{"formula": "H1 I1 Mg1 S1", "sg": "P63mc, #186", "xc": "r²SCAN+rVV10", "energy of formation [eV/atom]": -0.94}
{"formula": "Na3BS3", "sg": "C2/c", "xc": "r²SCAN+rVV10", "volume [Å³/atom]": 20.0, "measured": "volume 20.90 Å³/atom (diffraction)"}